First-principles data

## rhombohedral CrVO3 (R3c), (0001)-plane biaxial strain: +0.5%
PET-OMat-S (machine-learned potential) results
cell volume per atom: 11 A^3/atom

## orthorhombic Ag2CuSn (Pmm2), under uniaxial strain of +1% in the [001] direction
DFT-PBEsol results
cell volume per atom: 17 A^3/atom

## SrZrO3 (Cmcm)
DFT-PBE results
cell volume per atom: 14 A^3/atom
measured: SrZrO3 (Pnma): volume 13.79 Å³/atom (diffraction)

## orthorhombic Cd2ZnSeTe2 (Imm2)
DFT (LDA) results
cell volume per atom: 29 A^3/atom

## CuAlAs2P2 (C2), -0.5% biaxial strain in the (001) plane
DFT-PBEsol results
cell volume per atom: 18 A^3/atom

## orthorhombic LaNiIn2 (Cmmm)
DFT-PBEsol results
cell volume per atom: 23 A^3/atom

## hexagonal Na3Sb (P63/mmc)
DFT-PBE results
cell volume per atom: 30 A^3/atom
measured: volume 29.48 Å³/atom (diffraction)

## tetragonal MnCoPt3Ni3 (P4mm)
SevenNet-l3i5 (machine-learned potential) results
cell volume per atom: 13 A^3/atom

## orthorhombic hafnium(IV) oxide (Pca21), under uniaxial strain of -1% in the [100] direction
PET-MAD-S 1.6 (machine-learned potential) results
cell volume per atom: 11 A^3/atom
measured: unstrained HfO2 (P21/c): volume 11.53 Å³/atom (diffraction)

## trigonal Hg2Mn2SeTe3 (P3m1)
DFT (r2SCAN) results
remark: doubtful: it relaxed to a cell whose proportions differ from the given one's by over 8%
cell volume per atom: 28 A^3/atom

## orthorhombic NbMoReWS8 (Pmm2), (010)-plane biaxial strain: -1%
r2SCAN+D3(BJ) results
cell volume per atom: 18 A^3/atom

## orthorhombic Rh2ZnGe3 (Fmm2)
PET-MAD-S 1.6 (machine-learned potential) results
cell volume per atom: 16 A^3/atom

## InGa2Al2P5 (Cm)
PET-MAD-S 1.6+D3(BJ) (machine-learned potential) results
cell volume per atom: 21 A^3/atom

## Zn3Al2Ge3N8 (Pm), -1.6% uniaxial strain along [100]
DFT-PBEsol results
cell volume per atom: 11 A^3/atom

## MgSnSSe (Pmm2)
DFT-PBE results
cell volume per atom: 25 A^3/atom

## stannite Cu2HgSiTe4 (I-42m)
PET-MAD-S 1.6 (machine-learned potential) results
cell volume per atom: 28 A^3/atom

## rhombohedral copper aluminium disulphide (R-3m)
PET-OMat-S (machine-learned potential) results
cell volume per atom: 19 A^3/atom
measured: CuAlS2 (I-42d): volume 18.57 Å³/atom (diffraction)

## rhombohedral AgAl (R-3m)
DFT-PBE results
cell volume per atom: 17 A^3/atom

## tetragonal Ba2TiTaO6 (P4/mmm), under uniaxial strain of +0.8% in the [001] direction
DFT-PBEsol results
cell volume per atom: 13 A^3/atom

## Li3Bi (P63/mmc)
DFT-PBEsol results
cell volume per atom: 21 A^3/atom

## trigonal Cd3MgCu2O6 (P31m)
DFT (LDA) results
cell volume per atom: 13 A^3/atom

## In3PAs2 (P3m1), -1.5% biaxial strain in the (0001) plane
DFT-PBE results
cell volume per atom: 28 A^3/atom

## CdI2-type stannic selenide, under 2 GPa pressure
DFT (LDA) results
cell volume per atom: 23 A^3/atom
measured: SnSe2 (P-3m1) at ambient pressure: volume 25.73 Å³/atom (diffraction)

## trigonal Si8Ge3C3Sn2 (P3m1), under uniaxial strain of +2% in the [0001] direction
DFT-PBE results
cell volume per atom: 19 A^3/atom